Simulation summary

Compound & Symmetry & observed & Method & Remark & ΔHf [eV atom⁻¹] \\
\hline
half-Heusler TiNiGe & No. 216 & - & DFT (PBEsol) & - & -0.74 \\
A15 Mo3Ga & Pm-3n & formation enthalpy -66.4 kJ/mol, or -0.172 eV/atom (powder, high-temperature direct synthesis calorimetry) & MACE-MPA-0 (machine-learned potential) & - & -0.17 \\
trigonal Ti₄Mo₂CN & No. 164 & - & DFT (PBEsol) & - & -0.67 \\
trigonal BAlPSb & No. 156 & - & PET-OMAD-S (machine-learned potential) & - & -0.07 \\
tetragonal WVGeSi₃ & No. 99 & - & DFT (PBEsol) & - & -0.40 \\
tetragonal RuIrSi₂ & No. 123 & - & DFT (r2SCAN) & - & -0.43 \\
trigonal InGaN₂ & No. 156 & - & rSCAN & doubtful: it includes the strain energy of another functional's geometry & -0.28 \\
trigonal WAlN₂ & No. 156 & - & PET-OMAD-S (machine-learned potential) & - & -0.77 \\
In2PSb & P-4m2 & - & DFT (LDA) & - & -0.11 \\
Al3PAs2 & P3m1 & - & DFT (PBE) & - & -0.53 \\
cubic BaCa₃S₄ & No. 221 & - & PET-OMAD-S (machine-learned potential) & - & -2.09 \\